Calculated properties

We ran revPBE on Ni₂NbAl (space group Fm3̄m) and found that its enthalpy of formation is -0.4 eV atom⁻¹.
When CsInCl3 (space group I4/m) is calculated with BLYP, the enthalpy of formation is -1.5 eV atom⁻¹.
When Cr₅Ge₃ (space group I4/mcm) is calculated with MACE-MPA-0 (a learned potential that was trained on PBE), at its own relaxed structure and not DFT's, the enthalpy of formation is 0.0 eV atom⁻¹.
When B2 ScIr is calculated with vdW-DF2, the enthalpy of formation is -1.2 eV atom⁻¹. When it is measured, the formation enthalpy is -179.4 kJ/mol (powder, direct synthesis calorimetry).
We ran B3LYP on CaMgSi (space group Pnma) and found that its enthalpy of formation is -0.5 eV atom⁻¹.
We ran PBE0 on NaSmP2S6 (space group P21/c) and found that its enthalpy of formation is -1.1 eV atom⁻¹.
When SrIn₂As₂ (space group P6₃/mmc) is calculated with r²SCAN+D4, the enthalpy of formation is -0.8 eV atom⁻¹.
When scheelite-type KIO₄ is calculated with RPBE, the enthalpy of formation is -0.6 eV atom⁻¹. When it is measured, the formation enthalpy is -467.2 kJ/mol (298 K).
We ran r²SCAN, corrected for spin-orbit coupling on AgSbO3 (space group Fd-3m) and found that its enthalpy of formation is -1.1 eV atom⁻¹.
We ran MS2 on 3R-ZrCl2 (space group R3m) and found that its enthalpy of formation is -1.8 eV atom⁻¹. Experimentally, ZrCl2 (phase not stated) has a formation enthalpy of -502 kJ/mol (298.15 K).
We ran BLYP on La₂Ti₂O₇ (space group P2₁) and found that its enthalpy of formation is -3.5 eV atom⁻¹.
When SbTeI (space group C2/m) is calculated with DFT-PBEsol, the enthalpy of formation is -0.2 eV atom⁻¹. In experiments on it, the formation enthalpy is -0.193 eV per atom (at 298 K, by electromotive force measurements).